Computed values

Calculations on indium aluminum arsenide (InAl2As3) (Imm2) (on the lattice of InAl2P3) with PBEsol (remark: without LO-TO splitting) yield a highest Γ-point phonon frequency of 408 cm^-1.
With PBE, we obtain for silver chromium diselenide (R3m) (remark: without LO-TO splitting) a highest Γ-point phonon frequency of 264 cm^-1. In the lab, it shows a highest zone-centre phonon of 263.7 cm⁻¹ (single crystal, in the basal plane, 14 K, infrared reflectivity).